DFT results

Ru4CoPtAl6 in P4/mmm, +0.5% biaxial strain in the (001) plane by SCAN → density of states N(E) averaged over approximately EF ± 0.4 eV 0.561 states/eV per atom
IrCu5Al in R3m by GGA-PBEsol (remark: doubtful) → density of states N(E) averaged over approximately EF ± 0.2 eV 0.447 states/eV per atom
hexagonal disodium oxide in P6_3mc, No. 186 by r²SCAN → mass density 2.449 g/cc, average nearest-neighbor distance ⟨dNN⟩ 2.320 Å, unit cell dimension a 3.757 Å, unit cell dimension c 6.875 Å, closest interatomic contact involving sodium 2.305 Å [measured: Na2O (Fm-3m): density 2.36 g/cm³]
rocksaline MgMoN2, under uniaxial strain of +0.5% in the [11-20] direction by GGA-PBEsol → cell volume per atom 10 A^3/atom [measured: unstrained MgMoN2 (P63/mmc): volume 9.68 Å³/atom (298 K, diffraction)]
orthorhombic Ag2GeSTe2 in Cmc2_1, No. 36, under uniaxial strain of +1.6% in the [100] direction by TASK → optical transition energy (median) 3.874 eV
TlSe-type InGaSe2 in I4/mcm by HISS → cell volume per atom 26 A^3/atom
Na2AgAuSe2 in P-6m2 by HSE12s → calculated bandgap energy 0.0 eV
tetragonal Sr4ZnCdPb4O2S12 in P-4, No. 81 by TM (remark: doubtful) → hole effective mass mh* harmonically averaged over directions 0.483 m_e
rhombohedral Ba2RhAu in R3m, No. 160 by r²SCAN → density of states N(E) averaged over approximately EF ± 0.2 eV 0.781 states/eV per atom
VMoTaO6 in P42nm by SCAN+rVV10 (remark: not the ground state; doubtful: it includes the strain energy of another functional's geometry) → formation energy from the elements -2.6 eV/atom
rhombohedral indium metal in R-3m, No. 166 by WC → density of states N(E) averaged over approximately EF ± 0.2 eV 0.480 states/eV per atom, mean magnitude of the group velocity on the Fermi surface 11.83 10⁵ m/s
tetragonal NaLuRhSb in P-42m, No. 111 by PBE0-1/3 (remark: doubtful: the k-mesh, or the interpolation on it, may be too coarse) → calculated bandgap energy 0.8 eV